Calculated properties

According to SCAN, an isolated sheet of NbSnPtS₆ (remark: doubtful: it includes the strain energy of another functional's geometry) has a formation energy of -0.65 eV per atom.

At the PBE level, substitutional antimony on the sulfur site (Sb_S) in zinc-blende ZnS (substituted fraction x = 1/16) (remark: doubtful: it includes the strain energy of another functional's geometry) shows a substitutional energy of 3.53 eV.

At the PBE level, zircon-type HfSiO₄ shows a formation energy of -3.14 eV per atom. Experiment gives HfSiO4 (I41/amd) a formation enthalpy of -2050 kJ/mol (powder, 298 K, drop solution calorimetry).

According to PET-OMat-S (machine-learned potential), CoAuAgGa (P4mm) has a formation energy of 0.00 eV per atom.

At the PET-OMat-S+D3(BJ) (machine-learned potential) level, InSc₂GaAl₂N₆ (Cm) shows a GH of 60.82 GPa, a VRH Young's modulus of 161.7 GPa, a max. Γ phonon freq. (computed cell) of 753.9 cm-1, an excess enthalpy over a mechanical mixture of Cm InGa₃Al₂N₆ and Cm InSc₃Al₂N₆ of 22.74 meV atom⁻¹, a Voigt-Reuss-Hill Poisson ratio ν_VRH of 0.329 and a longitudinal sound velocity vl (polycrystalline) of 7.270 km s⁻¹.

At the revPBE+D3(BJ) level, CaMgSi(010) surface (Pnma) (8.8 Å thick film) shows a CBM depth below vacuum of 3.08 eV.

At the PBE+D3(BJ) level, a sheet of Ga2TeSe (R3m) (3 layers) (remark: doubtful) shows a VBM depth below vacuum of 5.40 eV.

At the PBEsol level, ordered Sc₀.₅In₀.₅N (R3̄m) shows an atomic volume of 11.8 Å³/atom.

According to LDA, NiCoAl (F4̄3m) (remark: doubtful: it includes the strain energy of another functional's geometry) has a formation energy of 0.14 eV per atom.

At the LDA level, an isolated sheet of ZrSe₃ (P2₁/m) (1-layer slab) shows a computed energy gap of 0.44 eV. Experimentally, bulk ZrSe3 (ZrSe3 type, P21/m) has an optical gap of 1.25 eV.

At the PBEsol level, the (110) surface of Fe3NiB2 (Fmm2) (5.4 Å film) shows an electron work function of 4.50 eV.

According to PBEsol, the (010) surface of TaW3Ag (Cm) (9.1 Å film) has a computed energy gap of 0.00 eV.

According to PBE+D3(BJ), an isolated sheet of ordered WS₁.₅Se₀.₅ (Pm) (3-layer-thick film) (remark: doubtful) has a CBM depth below vacuum of 4.15 eV.

At the r2SCAN level, Sb substituting for Co in CoCr2O4 (I41/amd) (1 in 4) shows a unit cell dimension a of 5.982 angstrom, a unit-cell edge length c of 8.423 angstrom, a mean distance between the dopant and its 4 nearest neighbours of 2.117 angstrom and a relative variation of the volume per atom of 4.516 %.

According to vdW-DF-C09, S substituting for Se (5-fold site) in wilkmanite (Ni3Se4) (C2/m) (6.25% S) has an electronic DOS in a window of about ±0.4 eV centered on the Fermi energy of 0.649 states/eV per atom.

According to PBE, AlGaO₃(112̄0) surface (R3c) (7.3 Å thick film) has a CBM depth below vacuum of 4.68 eV.

According to HSE06, the (11-20) surface of Pb3S2Se (P-3m1) (8.4 Å film) has a computed energy gap of 1.84 eV.

According to SevenNet-0 (machine-learned potential), ZnSiO₃ (C2/m) has a lowest ω_opt(Γ) (< 0 if imaginary) of 101.3 cm-1.

According to r2SCAN+D3(BJ), substitutional selenium on the arsenic site (Se_As) in SrCu₄As₂ (R3̄m) (substituted fraction x = 1/8) has an electronic DOS in a window of about ±0.4 eV centered on the Fermi energy of 0.198 states/eV per atom.

According to HSE06@PBE, an isolated sheet of BiSbTe₃ (R3m) (2-layer-thick film) (remark: doubtful) has a CBM depth below vacuum of 4.12 eV.

At the PBE level, Ti₂PBr (P6̄m2) shows an atomic volume of 17.1 Å³/atom.

According to PBEsol, Si₂CGe(112̄0) surface (P3m1) (6.8 Å thick film) has a VBM depth below vacuum of 4.48 eV.

At the WC+SOC level, cubic GaAs(110) surface (16.3 Å thick film) shows a VBM depth below vacuum of 4.87 eV. In the lab, it shows an ionisation energy of 5.5 eV (zinc blende, single crystal, (110) face, cleaved in UHV).

At the PBEsol level, Sn substituting for Sb in GeSb2Te4 (R-3m) (1 in 8) shows a unit cell dimension a of 4.224 angstrom, a unit-cell edge length c of 39.35 angstrom, a mean distance between the dopant and its 6 nearest neighbours of 3.063 angstrom and a relative variation of the volume per atom of 0.269 %.